Computed values

## NdPt₂ (Fd-3m)
PBE0 results
energy of formation: -1.2 eV per atom
expt.: formation enthalpy -293.8 kJ/mol, or -1.015 eV/atom (powder, direct synthesis calorimetry)

## NbFeNi (Imma)
r2SCAN + SOC results
orbital moments (spins along [0 1 0.41], Nb): -0.001 μB
orbital moments (spins along [0 1 0.41], Fe): 0.052 μB
orbital moments (spins along [0 1 0.41], Ni): 0.032 μB
orbital moments (spins along a, Fe): 0.054 μB

## Li₄O₆OsRh (C2), osmium-189 Mössbauer spectra
DFT-r2SCAN results
quadrupole coupling (Os): -1.81 mm/s
field gradient Vzz (Os): -2.54 ×10²¹ V/m²
field gradient's asymmetry (Os): 0.14

## Ho₂PbS₄ (Pnma)
DFT-HSE06 results
remark: 4f levels left out
calculated band gap with spin-orbit coupling: 2.71 eV
calculated least direct gap with spin-orbit coupling: 2.94 eV

## Cl₃Zr (P6₃/mcm)
MS2 results
lattice constant a: 6.753 Å
lattice constant c: 6.045 Å
expt.: a = 6.384, c = 6.134 Å (β)

## IrPdPt3 (P-1), 193Ir Mössbauer spectrum
DFT-r2SCAN results
quadrupole splitting (Ir): 0.33 mm/s
field gradient Vzz (Ir): 1.85 ×10²¹ V/m²
field gradient's asymmetry (Ir): 0.98

## Cs2Rb4Au2O (I4/mmm), 197Au Mössbauer spectrum
DFT-r2SCAN results
quadrupole splitting (Au): -0.69 mm/s
field gradient Vzz (Au): -6.47 ×10²¹ V/m²
field gradient's asymmetry (Au): 0.00

## C₁₂H₁₂FeO₆ (P2₁/c)
r2SCAN+rVV10 shifted to the HSE06 gap results
direct absorption at 589 nm: 9.4 per μm
efficiency of an ideal solar cell 0.5 μm thick by direct absorption: 23.4 %

## AuScY₂ (Imm2)
DFT-r2SCAN results
field gradient Vzz (Au): -15.4 ×10²¹ V/m²
field gradient's asymmetry (Au): 0.31

## Cl₆Cs₂HgZn₂ (P-1)
r2SCAN+rVV10 results
field gradient Vzz (Hg): -5.26 ×10²¹ V/m²
field gradient's asymmetry (Hg): 0.07

## Ba₄LaMg₅ (P4/mmm)
DFT-r2SCAN results
field gradient's asymmetry (La): 0.00

## C₃HgKN₃S₃ (P2₁/m)
DFT-r2SCAN results
field gradient Vzz (Hg): -36.2 ×10²¹ V/m²
field gradient's asymmetry (Hg): 0.17

## BaGaS₄Sb (P2₁/m)
r2SCAN+rVV10 and r2SCAN results
hole polaron mass: 3.7 m_e

## LaCrO4(OH) (P21/c), at 300 K
DFT-r2SCAN results
lattice thermal conductivity within one 100 nm grain (b): 1.1 W/(m K)

## F₁₂Hg₃KRb₂ (P-1)
DFT-r2SCAN results
electrons per atom (filled shells, F 2p): 5.6
band centre from the valence band top (filled shells, F 2p): -2.57 eV

## Li₈Nb₇O₂₄Ta (R3), Ti-for-Ta substitution (Ti(Ta))
r2SCAN with HSE06 band edges results
remark: further charges may be stable
transition level above valence band (+2/-1): 1.30 eV